When rutile SnO2 (P42/mnm) (uniaxially strained by +0.8% along [110]) is calculated with DFT-PBEsol, the volume is 12 Å³/atom. When unstrained SnO2 (P42/mnm) is measured, the volume is 11.91 Å³/atom (diffraction).

We ran DFT-PBEsol on wurtzite GaAs (P63mc) (+6.75% shear strain between [0001] and [11-20]) and found that its lowest optical phonon at the zone centre (negative if imaginary) is 53.27 cm⁻¹.

We ran rVV10 on ZrSn2S2Se4 (P3m1) and found that its elastic constant C13 is 15.58 GPa, its elastic constant C33 is 35.72 GPa, its elastic constant C44 is 8.30 GPa and its Poisson's ratio (Hill average) is 0.274.

We ran SevenNet-0 (machine-learned potential) on Zr4CuGaC2 (P-6m2) and found that its elastic constant C44 is 45.58 GPa, its Poisson's ratio (Hill average) is 0.342, its longitudinal speed of sound in a polycrystal is 5.354 km/s, its transverse speed of sound in a polycrystal is 2.622 km/s and its elastic Debye temperature is 341.9 K.

When LaAg2InO4 (P-3m1) is calculated with rMS-RPBEl, the theoretical band gap is 0.5 eV.

When TaAlPt3 (Cmcm) (with the lattice vectors of TaAlRu3) is calculated with optB88-vdW, the density of states within about 0.2 eV of the Fermi level is 0.432 states/eV per atom.

We ran DFT-PBEsol on HgAlInSe4 (I-4) (remark: doubtful) and found that its mean electronic relative permittivity is 8.363 and its long-wavelength refractive index (mean over directions) is 2.892.

We ran WC on SrBiS2Cl (C2/m) and found that its volume is 28 Å³/atom.

When CoMn (Pm-3m) is calculated with PET-OMat-S (machine-learned potential), the formation energy is -0.1 eV/atom.

When CaAuAgSi2 (F222) is calculated with DFT (LDA), the density of states within about 0.4 eV of the Fermi level is 0.284 states/eV per atom.

We ran DFT-HSE06 on PtGe2 (Pnnm) and found that its volume is 18 Å³/atom. Experiment gives it a volume of 17.39 Å³/atom (diffraction).

We ran DFT-r2SCAN on NbReMo2Se8 (Pmm2) (ε_biax = -1.5% in the (010) plane) and found that its density of states within about 0.4 eV of the Fermi level is 0.420 states/eV per atom.

We ran evGW0@PBEsol on MgZnCd2Te4 (Cm) (+3% biaxial strain parallel to (010), zero out-of-plane strain) and found that its theoretical smallest direct gap is 1.622 eV.

When LiAlTe2 (I-42d) is calculated with SCAN, the volume is 30 Å³/atom.

We ran DFT-r2SCAN on Ti2NbAlC2 (P3m1) and found that its resistivity from phonons at 300 K (in the basal plane) is 26.07 μΩ cm, its resistivity from phonons at 300 K (along c) is 113.0 μΩ cm, its electron-phonon coupling constant λ is 0.141 and its electrons' mean free path at 300 K is 11.55 nm.

We ran Tersoff (force field) on Si3C (C2/m) (ε_biax = +1.5% in the (001) plane) (remark: without LO-TO splitting) and found that its highest zone-center phonon frequency is 1133 cm-1.

We ran GFN1-xTB (tight binding) on Nb8V (I4/mmm) and found that its bulk modulus is 109 GPa.

When CaPb2SnTe4 (P4/mmm) is calculated with DFT-r2SCAN (remark: doubtful), the mean electronic relative permittivity is 20.07 and the long-wavelength refractive index (mean over directions) is 4.479.

We ran DFT-HSE06 on YTiP2 (R-3m) and found that its lowest optical phonon at the zone centre (negative if imaginary) is 166.2 cm⁻¹.

When Y3Ag3ZrTe8 (R-3m) is calculated with DFT-r2SCAN, the mean electron effective mass is 0.52 m_e.

We ran DFT-PBEsol on CaMg5Se6 (C2/m) (at 4 GPa) (remark: without LO-TO splitting) and found that its highest zone-center phonon frequency is 332 cm-1.

When Hg4BrCl5I2 (Fmm2) is calculated with HSE06+D3(BJ) (remark: doubtful: it relaxed to a cell whose proportions differ from the given one's by over 8%), the volume is 31 Å³/atom.

When Ca2MgZnGa4Al2 (C222) is calculated with TM, the formation energy is -0.4 eV/atom.

When Ga3SbN3As (P3m1) (on the lattice of Ga3AlN3As) is calculated with DFT-HSE06, the theoretical band gap is 0.0 eV.

When β-Ga2O3 (C2/m) is calculated with DFT-r2SCAN, the volume is 11 Å³/atom. When Ga2O3 (C2/m) is measured, the volume is 10.44 Å³/atom (273 K, diffraction).

When Y3Ag2In (P4/mmm) is calculated with DFT-HSE06, the theoretical band gap is 0.0 eV.

When Pd3Zn (Pm-3m) (+0.75% biaxial strain in the (001) plane) is calculated with DFT-PBEsol (remark: without LO-TO splitting), the highest zone-center phonon frequency is 230 cm-1.

When SiGeN2O (P1) is calculated with DFT-PBEsol, the lowest optical phonon at the zone centre (negative if imaginary) is 142.0 cm⁻¹.

When LiNaO (P4/nmm) is calculated with evGW0@PBEsol, the theoretical smallest direct gap is 4.211 eV.

We ran HSE12s on Pd3CuGa2 (P4/mmm) and found that its theoretical band gap is 0.0 eV.

When Nb3MoRu2 (Cmmm) (ε_biax = -0.75% in the (001) plane) is calculated with DFT-r2SCAN, the lowest optical phonon at the zone centre (negative if imaginary) is 120.7 cm⁻¹.

We ran optB88-vdW on PdAuNiSn2 (P3m1) (ε_biax = -0.5% in the (10-10) plane) and found that its density of states within about 0.2 eV of the Fermi level is 0.428 states/eV per atom, its energy relative to the unstrained cell is 0.286 meV/atom and its mean in-plane stress, positive in tension is -0.307 GPa.